At the GW (G₀W₀@PBE) level, In2GeSiO7 in Cm shows a calculated band gap of 4.39 eV.

According to PBEsol, TiNiSi2 in P4/mmm, #123 (under biaxial strain of +3% in the (001) plane) has a calculated band gap of 0.00 eV.

At the PBE level, Ag3Sn in P-6m2, #187 (under 2.5 GPa pressure) shows a calculated band gap of 0.00 eV. In the lab, Ag3Sn (Pmmn) at ambient pressure shows a band gap of 0 eV (a metal, no gap).

At the PBE+D3(BJ) level, Ga4Se3S in P3m1, #156 shows a calculated band gap of 0.91 eV.

According to MS2, PtPd3Ge4 in Pm (-2% biaxial strain in the (001) plane) has a calculated band gap of 0.00 eV.

According to HSEsol, LaAgOTe in P3m1 has a calculated band gap of 0.26 eV.

At the PBE level, Ba3HfTi2O9 in Pmm2, #25 (under biaxial strain of +0.8% in the (001) plane) shows a calculated band gap of 2.12 eV.

According to PW91, TiCoAl2 in P3m1, #156 has a calculated band gap of 0.00 eV.

At the PBE level, BaSrTi2O6 (BST50) in R3m, #160 shows a calculated band gap of 2.34 eV. As measured, Ba0.5Sr0.5TiO3 (alloy, Pm-3m) has an optical gap of 3.96 eV (film).

At the SCAN level, pyrochlore cadmium pyroantimonate (+3% [001] uniaxial strain) shows a calculated band gap of 0.81 eV.

At the PBEsol level, YInAlN3 in Imm2 (at 16 GPa) shows a calculated band gap of 1.82 eV.

At the HSE06@PBE level, Ga2TeSe in P-6m2, #187 (under biaxial strain of -3% in the (0001) plane, other dimensions fixed) shows a calculated band gap of 1.04 eV. When GaTe0.5Se0.5 (alloy, monoclinic, C2/m) is measured, the band gap is 1.8 eV (nanostructure, photoluminescence).